First-principles data

We ran r2SCAN meta-GGA on a (110)-cut slab of HgSe (thickness: approx. 9 Å) and found that its CBM depth below vacuum is 4.68 eV.
We ran WC on the (0001) surface of hexagonal diamond Si [P63/mmc] (9.5 Å film, hydrogen-capped) and found that its CBM depth below vacuum is 3.80 eV.
When Pb3SSe2(001) surface [Immm] (19.2-Å-thick slab) is calculated with HSE06 hybrid DFT, the CBM depth below vacuum is 4.05 eV.
When NaSbO2(001) surface [C2/c] (8.7-Å-thick slab) is calculated with r2SCAN meta-GGA, the CBM depth below vacuum is 2.57 eV.
When SnSiO4(010) surface [Pc] (5.3-Å-thick slab) is calculated with HSE06@PBE, the CBM depth below vacuum is 5.11 eV.
We ran DFT (PBEsol) on a (11-20)-cut slab of BAlN2 (~9 Å thick, indexed on the ordered crystal's axes, outermost Al replaced by Sb) and found that its CBM depth below vacuum is 1.91 eV.
When ZnO(10-10) surface (14.0-Å-thick slab) is calculated with PW91, the CBM depth below vacuum is 4.97 eV. In the lab, it shows an electron affinity of 4.6 eV (single crystal, (10-10) face, sputtered and annealed, extrapolated to time zero after annealing, ARUPS).
We ran MS2 on PbSO3(010) surface [P2_1/m] (8.0-Å-thick slab) and found that its CBM depth below vacuum is 3.42 eV.
When a two-dimensional crystal of Ga2TeS is calculated with DFT-LDA (remark: doubtful), the CBM depth below vacuum is 4.53 eV.
When t-ZrO2(100) surface (8.9-Å-thick slab) is calculated with DFT (PBEsol), the CBM depth below vacuum is 2.06 eV. When ZrO2 (phase not stated) is measured, the electron affinity is 2.5 eV.
We ran RPBE on a sheet of In6Se5S [Cm] (1 layer) (remark: doubtful) and found that its CBM depth below vacuum is 4.25 eV.
We ran DFT (PBEsol) on the (11-20) surface of CdHgS2 [R3m] (4.1 Å film) and found that its CBM depth below vacuum is 4.14 eV.
When the (110) surface of half-Heusler NbRuSb [F-43m] (8.7 Å film) is calculated with revPBE, the CBM depth below vacuum is 3.75 eV.
We ran r2SCAN meta-GGA on the (100) surface of Sr2MgWO6 [I4/m] (5.5 Å film) and found that its CBM depth below vacuum is 1.94 eV.
When Cd2ZnS2Se(100) surface [I-4m2] (8.1-Å-thick slab) is calculated with DFT-LDA, the CBM depth below vacuum is 4.49 eV.
We ran DFT (PBEsol) on chalcopyrite CuGaTe2(110) surface (4.2-Å-thick slab) and found that its CBM depth below vacuum is 3.80 eV.
When a two-dimensional crystal of MoSeTe [P-3m1] (2 layers thick) is calculated with HSE06@PBE, the CBM depth below vacuum is 3.22 eV.
We ran PBEsol+D3(BJ) on GaAlN2(11-20) surface [P3m1] (6.3-Å-thick slab) and found that its CBM depth below vacuum is 3.72 eV.
When InGaAl2N4(010) surface [Cm] (8.1-Å-thick slab) is calculated with DFT-LDA, the CBM depth below vacuum is 4.27 eV.
We ran r2SCAN meta-GGA on a (100)-cut slab of HfO2 (thickness: approx. 12 Å) and found that its CBM depth below vacuum is 3.46 eV.
We ran optB88-vdW on SrAlGeH(11-20) surface [P3m1] (4.2-Å-thick slab) and found that its CBM depth below vacuum is 3.35 eV.
We ran PBE+D3 on a sheet of 1T-SnSe2 [P-3m1] (5 layers) and found that its CBM depth below vacuum is 5.30 eV. In the lab, SnSe2 (P-3m1) shows an electron affinity of 5.18 eV (n-type).
When Al4P2AsSb(11-20) surface [R3m] (8.1-Å-thick slab) is calculated with r²SCAN+D3(BJ), the CBM depth below vacuum is 4.22 eV.
When Pb2SnSe3(11-20) surface [P-3m1] (8.6-Å-thick slab) is calculated with DFT (PBEsol), the CBM depth below vacuum is 3.76 eV.
We ran PBE+D3(BJ) on a sheet of ZrPCl [P3m1] (1 layer) (remark: doubtful) and found that its CBM depth below vacuum is 3.74 eV.
When a two-dimensional crystal of Sb2SeTe2 is calculated with WC (remark: doubtful), the CBM depth below vacuum is 4.71 eV.
When the (0001) surface of InGaO3 [R-3] (9.4 Å film) is calculated with PBE+D3, the CBM depth below vacuum is 4.54 eV.
When a sheet of In3Al2GaSe6 is calculated with revPBE+D3(BJ) (remark: doubtful), the CBM depth below vacuum is 3.95 eV.
We ran r2SCAN meta-GGA on the (10-10) surface of 4H-SiC [P63mc] (10.7 Å film, hydrogen-capped) and found that its CBM depth below vacuum is 2.22 eV.
We ran r²SCAN+rVV10 on a two-dimensional crystal of PbO [P4/nmm] (3 layers thick) and found that its CBM depth below vacuum is 2.49 eV.
We ran DFT (PBE) on the (110) surface of zinc-blende CdTe [F-43m] (9.2 Å film) and found that its CBM depth below vacuum is 3.57 eV. Experiment gives CdTe (F-43m) an electron affinity of 4.28 eV.
We ran r2SCAN meta-GGA on In2GaPAs2(11-20) surface [P3m1] (4.2-Å-thick slab) and found that its CBM depth below vacuum is 3.62 eV.